First-principles data

| crystal | theory | remark | highest-frequency Γ mode without LO–TO splitting [cm⁻¹] | observed |
|---|---|---|---|---|
| AgCl$_{6}$Cs$_{2}$Sb double perovskite | GGA-PBEsol | without LO-TO splitting | 269 | highest zone-centre phonon = 288 cm⁻¹ (powder, Raman) |